Simulation summary

r²SCAN+rVV10 gives Ag2CdGeSe3S (space group Cm) an atomic volume of 25 Å^3/atom.
HSE06 hybrid DFT gives ZnGa3ON3 (space group P1) an atomic volume of 12 Å^3/atom.
r²SCAN+rVV10 predicts that Cs2LiNbTe4 (space group Fddd) has an atomic volume of 41 Å^3/atom.
r2SCAN meta-GGA gives Hf3Si2 (space group P4/mbm) an atomic volume of 18 Å^3/atom.
r2SCAN meta-GGA predicts that Ni5Ir (space group C2/m) has an atomic volume of 11 Å^3/atom.
r2SCAN meta-GGA gives Ca3ScPd4 (space group Pmmm) an atomic volume of 21 Å^3/atom.
r2SCAN meta-GGA predicts that CoNiSi4 (space group R-3m) has an atomic volume of 13 Å^3/atom.
r2SCAN meta-GGA gives ZnInAsSe (space group R3m) an atomic volume of 26 Å^3/atom.
r²SCAN+U gives La2MgNiO6 (space group R-3) an atomic volume of 11 Å^3/atom.
r2SCAN meta-GGA predicts that Ag6(PF6)F6 (space group R-3) has an atomic volume of 15 Å^3/atom.
r2SCAN meta-GGA predicts that Y4SbTe3 (space group R-3m) has an atomic volume of 30 Å^3/atom.
GGA-PBEsol predicts that Co13Pt3 (space group P-6m2) has an atomic volume of 11 Å^3/atom.
r2SCAN meta-GGA predicts that Y4C2Cl5 (space group Immm) has an atomic volume of 21 Å^3/atom.
r2SCAN meta-GGA gives LaNiTeO6 (space group C2) an atomic volume of 13 Å^3/atom.
HSEsol predicts that Rb2HgSnTe4 (space group I-42m) has an atomic volume of 36 Å^3/atom. When it is measured, the volume is 35.31 Å³/atom (100 K, diffraction).
r2SCAN meta-GGA predicts that Ba2GeAs2 (space group P21/c) has an atomic volume of 32 Å^3/atom.